DFT results

FeMoF6 (Imma, no. 74), transition: either; HSE06 fit to orders, Monte Carlo; magnetic transition temperature from a fit to HSE06 energies of spin configurations: 87 K
MgNb2Si (Cmcm); DFT-r2SCAN; density: 5.48 g/cm³; formation energy ΔEcp relative to the most competing phases: 337 meV atom⁻¹; cohesive energy: 4.97 eV/atom; electronic DOS g(EF): 0.36 per eV per atom
Ge3MoO8 (C2/m, no. 12); DFT-r2SCAN; shear elastic modulus: 112 GPa; tensile modulus: 292 GPa
V2Mn2Fe2GeSi4 (Ibam, no. 72); DFT-r2SCAN; maximum atomic magnetic moment μ_max: 2.25 μB; μ_0M_s: 0.00 T; magnitude of the spin polarisation P at the Fermi energy: 0.00 %; lowest energy among non-FM spin configurations, referenced to FM: -8 meV per magnetic atom
Sc2SnO4 (Pca21, no. 29); r2SCAN+rVV10; density: 4.63 g/cm³; formation energy ΔEcp relative to the most competing phases: 71 meV atom⁻¹; cohesive energy: 6.47 eV/atom
CsAg5Te3 (P42/mnm, no. 136); HSEsol; cell volume per atom: 27 A^3/atom [experimental value: volume 27.51 Å³/atom (diffraction)]
CaMgO2 (Pmmn); DFT-r2SCAN; density: 3.19 g/cm³; formation energy ΔEcp relative to the most competing phases: 78 meV atom⁻¹; cohesive energy: 5.39 eV/atom
NiFeHTeO6 (P21); r2SCAN+U; lowest energy among non-FM spin configurations, referenced to FM: -49 meV per magnetic atom